DFT results

compound  space group  system  theory  remark  result  experimental value
cesium nickel fluoride (CsNiF3)  Pm-3m  -  GGA-PBEsol  -  formation energy -2.08 eV/atom  -
B2NbW  Amm2  -  GGA-PBEsol  doubtful  mean Fermi velocity 5.948 10⁵ m/s  -
GePdSm  Cmcm  lattice fixed to that of SmAuGe  PBEsol+DMFT  -  largest lasting moment of a d shell in the paramagnet 0.025 μB; largest instantaneous moment of a d shell 0.767 μB; mass enhancement of the quasiparticles 1.011  -
LiIrF6  R-3m  -  LDA  -  density of states within about 0.2 eV of the Fermi level 0.764 states/eV per atom; spin polarisation near the Fermi level -99.59 %; largest spin moment on one atom 0.844 μB  -
HfMgOSc2  P4/mmm  -  r²SCAN  -  formation energy -1.21 eV/atom  -
ordered Sc0.6In0.4N  Immm  -  PET-MAD-S 1.6 (machine-learned potential)  -  formation energy -1.29 eV/atom  -
TiNb2WCo2  I4mm  +3% biaxial strain in the (001) plane  optB86b-vdW  -  density of states within about 0.4 eV of the Fermi level 1.175 states/eV per atom  -
InPd2Sn  P4/mmm  -  HSE06  -  volume 18.6 Å³/atom  -
CoFe4  C2/m  -  GGA-PBEsol  -  spin polarisation near the Fermi level 14.87 %; largest spin moment on one atom 2.392 μB  -
FeMnNi2  P4/mmm  -  r²SCAN  -  density of states within about 0.4 eV of the Fermi level 0.745 states/eV per atom; spin polarisation near the Fermi level -40.11 %; largest spin moment on one atom 3.313 μB  -
S8Se2Sn4W  P3m1  -  r2SCAN+rVV10  -  formation energy -0.50 eV/atom  -
CSi3Sn4  Amm2  (001) in-plane biaxial strain of +1%  r²SCAN  -  volume 24.5 Å³/atom  -
GaNi2Y  P63/mmc  (0001) in-plane biaxial strain of -1.5%  r²SCAN  -  lattice constant a 4.048 Å; lattice constant c 9.019 Å; density 7.163 g/cm³; mean distance to the nearest neighbour 2.495 Å; shortest distance from Ga to its first shell of neighbours 2.397 Å; longest distance from Ga to its first shell of neighbours 2.397 Å  -
Au3Zn  Immm  lattice fixed to that of Au3Al  WC  -  density of states within about 0.2 eV of the Fermi level 0.253 states/eV per atom; mean Fermi velocity 10.97 10⁵ m/s  -
L21 Ir2MnSi  -  -  LDA  -  formation energy -0.21 eV/atom  -
Li2Ba7Sn2P12O40  P-1  -  GW (G0W0@r2SCAN)  -  calculated smallest direct gap 6.697 eV  -
Hf3S2Se2Te2  P3m1  sheared by +5.4% between the [1-100] and [0001] axes  HSE06+D3(BJ)  -  density of states within about 0.2 eV of the Fermi level 0.078 states/eV per atom  -
Ni2PdZn  P4/mmm  -  GGA-PBEsol  -  lowest optical phonon at the zone centre (negative if imaginary) 140.9 cm⁻¹  -
F8Ge2Zr  C2/m  -  rev-vdW-DF2  -  volume 15.7 Å³/atom  -
HgAsSb  P3m1  -  r²SCAN  -  volume 27.1 Å³/atom  -
strontium orthovanadate (Sr3V2O8)  C2  (001) in-plane biaxial strain of +1.6%  LDA  -  calculated band gap 3.55 eV  unstrained Sr3V2O8 (rhombohedral, R-3m): optical gap 3.85 eV (fundamental absorption boundary, optical absorption)
C2FeY2  C2/m  (001) in-plane biaxial strain of +3%  GGA-PBEsol  -  density of states within about 0.2 eV of the Fermi level 0.608 states/eV per atom; spin polarisation near the Fermi level 10.54 %; largest spin moment on one atom 0.736 μB; energy relative to the unstrained cell 20.25 meV/atom; mean in-plane stress, positive in tension 7.012 GPa  -
arsenic monosulfide (AsS)  C2/c  1.5 GPa  DSH  -  calculated smallest direct gap 2.529 eV  -
C13H12N2O2  P-1  at 1 GPa  rVV10  -  volume 8.5 Å³/atom  C13H12N2O2 (P-1) at ambient pressure: volume 10.06 Å³/atom (298 K, diffraction)
SbSO  I4/mmm  at 6 GPa  LDA+SOC  -  density of states within about 0.2 eV of the Fermi level 0.108 states/eV per atom  -
TaFe6Zn  P4/mmm  -  GGA-PBEsol  -  density of states within about 0.2 eV of the Fermi level 0.797 states/eV per atom; spin polarisation near the Fermi level -21.70 %; largest spin moment on one atom 2.170 μB; magnetocrystalline anisotropy (positive for an easy axis) 0.032 meV/atom; magnetocrystalline anisotropy per volume (positive for an easy axis) 0.426 MJ/m³; orbital moment of the most magnetic element 0.065 μB  -
La2Mn17  R-3m  -  GGA-PBEsol  doubtful  lowest optical phonon at the zone centre (negative if imaginary) 95.51 cm⁻¹  -
chalcopyrite AgGaS2  I-42d  +0.8% biaxial strain in the (110) plane  RS-DDH  -  calculated smallest direct gap 2.148 eV  unstrained AgGaS2 (chalcopyrite, I-42d): band gap 2.76 eV
BNiRh2Sc  P4/mmm  -  PET-OMat-S (machine-learned potential)  -  bulk modulus 188 GPa  -
Ga2IrSr2  C2/m  -  MACE-MPA-0 (machine-learned potential)  -  volume 26.4 Å³/atom  -
Au4Cu3Ru  Pmmm  -  HSE06  -  volume 15.0 Å³/atom  -
AlAs6Ga4In  Pmm2  -  vdW-DF  doubtful: it includes the strain energy of another functional's geometry  formation energy -0.34 eV/atom  -